First-principles data

tetragonal Ba-122 (I4/mmm) (+1.6% uniaxial strain along [001]) was studied in r2SCAN+SOC, where its density of states within about 0.2 eV of the Fermi level equals 0.615 states/eV per atom.
ordered Sn<sub>1.5</sub>GeSi<sub>0.5</sub>N<sub>4</sub> (Pm) (-1% biaxial strain in the (001) plane) was studied in r2SCAN meta-GGA, where its lattice constant a equals 8.283 Å, its lattice constant b equals 3.184 Å, its lattice constant c equals 8.481 Å, its density equals 5.454 g/cm³, its mean distance to the nearest neighbour equals 1.857 Å and its shortest distance from N to its first shell of neighbours equals 1.728 Å.
Within DFT-LDA, TiNbGe<sub>2</sub> (Amm2) (-0.75% biaxial strain in the (100) plane) is found to have a density of states at the Fermi level of 0.440 states/eV per atom and a mean Fermi velocity of 5.797 10⁵ m/s.
Within PBE+D3(BJ), Zr2S3Te (P3m1) (+3% biaxial strain in the (0001) plane, other dimensions held) is found to have a density of states within about 0.2 eV of the Fermi level of 0.432 states/eV per atom, an energy relative to the unstrained cell of 17.50 meV/atom and a mean in-plane stress, positive in tension of 3.913 GPa.
xenotime yttrium orthophosphate was studied in DFT (PBE), where its lowest optical phonon at the zone centre (negative if imaginary) equals 119.7 cm⁻¹.
SrBiO<sub>3</sub> (P2<sub>1</sub>/c) (+3% biaxial strain in the (001) plane) was studied in DFT (PBEsol), where its volume equals 16.0 Å³/atom. In the lab, unstrained SrBiO3 (P21/c) shows a volume of 15.38 Å³/atom (diffraction).
Mn<sub>2</sub>Fe<sub>2</sub>PtNi<sub>3</sub> (Amm2) was studied in PET-OMat-S (machine-learned potential) (remark: without LO-TO splitting), where its top optical phonon equals 283 cm-1.
Within DFT-LDA, Ti<sub>3</sub>TaO<sub>8</sub> (P2/m) (on the lattice of Ti3VO8) is found to have a net moment of 0.00 μB/atom.
Within Stillinger-Weber (force field), Cd<sub>3</sub>Zn<sub>3</sub>S<sub>5</sub>Te (P3m1) is found to have a lowest optical phonon at the zone centre (negative if imaginary) of 39.62 cm⁻¹.
orthorhombic dinickel germanide was studied in PET-MAD-S 1.6 (machine-learned potential), where its volume equals 11.5 Å³/atom.
Within MACE-MPA-0 (machine-learned potential), Cd<sub>2</sub>ZnTe<sub>3</sub> (Imm2) (+0.75% uniaxial strain along [001]) (remark: without LO-TO splitting) is found to have a top optical phonon of 159 cm-1.
ZnSnPAs (I2<sub>1</sub>2<sub>1</sub>2<sub>1</sub>) (+1.5% uniaxial strain along [001]) was studied in DFT (PBEsol), where its volume equals 23.7 Å³/atom.